Within DFT-PBEsol, a neutral native chromium interstitial (Cr_i) in SnCrO4 (space group I-4m2, tetragonal) (30-atom supercell, referenced to the pure elements) is found to have an E_f of -1.48 eV.

La3GeN (100) (space group P4/mbm, tetragonal) (t_film = 3.5 Å) was studied in r²SCAN+rVV10+SOC, where its surface energy γ equals 1.02 J/m².

Manganese-site magnesium (Mg_Mn) (site 1 of 2) in Mn2InBiO6 (space group R3, rhombohedral) (1/8 substitution) was studied in DFT-PBEsol, where its substitution energy E_sub equals -2.52 eV.

Within DFT-HSE06, Mo3W (110) (space group Fm-3m, cubic) (t_film = 4.4 Å) (remark: doubtful) is found to have a vacuum work function of 4.49 eV.

Within DFT-r2SCAN, a neutral nitrogen monovacancy (V_N) (next to 2 Co) in CuCoCa2N2 (space group Pmmm, orthorhombic) (24-atom supercell, referenced to the pure elements) (remark: doubtful) is found to have an E_f of 4.23 eV.

Within DFT-HSE06, CdAg2SiS3Se (space group Cm, monoclinic) is found to have a calculated maximum gap around the Fermi energy of 1.872 eV and a calculated HOMO-LUMO gap of 1.872 eV.

Pb substituting for Nb (site 1 of 3) in TaNb6C2N5 (space group P-6m2) (16.7% Pb) was studied in DFT-PBEsol, where its DOS within ~0.4 eV of EF equals 0.395 states/eV per atom.

Within DFT-HSE06, As substituting for Sn in Zr6IrSn2 (space group P-62m) (1 in 6) is found to have a substitution energy E_sub of -1.31 eV.

Within DFT-PBEsol, Mn substituting for In in wolframite-type InVO4 (space group P2/c) (1 in 4) (remark: doubtful: two programs disagree under PBEsol) is found to have a substitution energy E_sub of 0.33 eV.

Within DFT-HSE06, TiSc4N4 (100) (space group I4/m, tetragonal) (t_film = 7.0 Å) is found to have a calculated band gap of 0.00 eV.

Ni3Co3PdMn (space group Pm, monoclinic) was studied in DFT-r2SCAN, where its net spin moment equals 1.47 μB per atom.

Within DFT-HSE06, a slab model of the (100) surface of IrY2Si2 (film thickness ~13 Å, plane indexed on the ordered lattice) is found to have a DOS within ~0.2 eV of EF of 0.474 states/eV per atom.

Ti4CN3 (110) (space group P2/c, monoclinic) (t_film = 7.6 Å) was studied in DFT-r2SCAN, where its DOS within ~0.2 eV of EF equals 0.268 states/eV per atom.

AlZnTi2 (space group P4/mmm, tetragonal) was studied in DFT-PBEsol, where its incompressibility equals 121 GPa.

Within DFT-r2SCAN, NiFe3Si4 (space group R3, rhombohedral) is found to have a DOS within ~0.4 eV of EF of 0.371 states/eV per atom, a spin polarisation in the vicinity of the Fermi level of -29.81 % and a maximum local spin moment of 0.767 μ_B.

A neutral nitrogen monovacancy (V_N) in a sheet of GaBNP (32-atom supercell, referenced to the pure elements) was studied in PBEsol+D3 (remark: doubtful: it includes the strain energy of another functional's geometry), where its E_f equals 3.74 eV.

Within N12-SX, a neutral oxygen monovacancy (V_O) (site 11 of 12) in TiFe3Bi3PbO12 (space group P1, triclinic) (40-atom supercell) (remark: not the ground state) is found to have a calculated maximum gap around the Fermi energy of 2.009 eV, a calculated HOMO-LUMO gap of 2.009 eV, a M_tot per cell of 28 μ_B and a maximum local spin moment of 4.053 μ_B.

Within DFT-HSE06, a slab model of the (001) surface of ZrLu2O5 (thickness: approx. 11 Å, indexing: ordered cell, substitution: Y for outermost Lu) is found to have a calculated band gap of 4.35 eV.

Within DFT-HSE06, Al2PtSrSi (100) (space group I4mm, tetragonal) (t_film = 6.3 Å) (remark: doubtful) is found to have a DOS within ~0.2 eV of EF of 0.412 states/eV per atom.

Within DFT-r2SCAN, Zn2Cd3S3Te2 (space group Cm, monoclinic) is found to have an electron effective mass m* of 0.13 m₀.

A neutral zinc monovacancy (V_Zn) (site 1 of 7) in Zn7S5SeTe (space group R3m, rhombohedral) (42-atom supercell, referenced to the pure elements) was studied in MACE-MPA-0 (machine-learned potential), where its E_f equals 3.11 eV.

Within DFT-PBEsol, As substituting for Ge in Pd7AlGe2 (space group I4/mmm) (1 in 6) is found to have a DOS within ~0.4 eV of EF of 0.317 states/eV per atom.

ZnWN2 (space group P63/mmc) was studied in DFT-PBEsol (remark: without LO-TO splitting), where its highest optical phonon frequency at Γ equals 728 cm-1.

Within DD-r²SCANH, CdGeP2 chalcopyrite is found to have a calculated maximum gap around the Fermi energy of 1.701 eV and a calculated HOMO-LUMO gap of 1.701 eV. As measured, it has a band gap of 1.8 eV.

Within PBEsol+D3(BJ), CaLi2Br4 (110) (space group C2/m, monoclinic) (t_film = 8.1 Å) is found to have a calculated band gap of 4.37 eV.

Within DFT-PBEsol, CaGeSeO6 (space group P312, trigonal) (remark: without LO-TO splitting) is found to have a highest optical phonon frequency at Γ of 712 cm-1.

The (010) surface of Pd2Ni3GeSi3 (space group Amm2) (21.5 Å film) was studied in vdW-DF3-opt2, where its vacuum work function equals 4.99 eV.

Within DFT-HSE06, famatinite-type Ga3InN4 is found to have a calculated minimum direct band gap of 2.169 eV. In the lab, Ga3InN4 (alloy, P63mc) shows a band gap of 2.55 eV (film, 105 nm, 295 K, optical transmission).

BiMnS2Cl (010) (space group Pnma, orthorhombic) (t_film = 5.7 Å) was studied in DFT-r2SCAN (remark: not the ground state), where its ionization energy equals 4.87 eV.

Within WC, Sn6InCu3Au2 (10-10) (space group P-3m1, trigonal) (t_film = 11.2 Å) (remark: doubtful: it includes the strain energy of another functional's geometry) is found to have a surface energy γ of 0.66 J/m².

AlY (space group Cmcm, orthorhombic) was studied in DFT-PBEsol, where its DOS within ~0.2 eV of EF equals 1.179 states/eV per atom and its average vF equals 2.694 10⁵ m/s.

RaLi2GeTe3Se (space group Cm, monoclinic) was studied in DFT-HSE06, where its formation energy equals -1.05 eV atom⁻¹.